* AgAlO2 (space group Pna21), In substituting for Ag, 1 in 8: HSE06 calculated widest band gap in the vicinity of the Fermi level 1.769 eV, calculated highest occupied to lowest unoccupied eigenvalue gap 1.769 eV; vs measured: undoped AgAlO2 (Pna21): band gap 2.95 eV (powder)
* In1 Pd6 Sb1 (space group P-6m2), neutral interstitial N atom, 24-atom cell, from the pure elements: GGA-PBEsol formation energy E_f 2.6 eV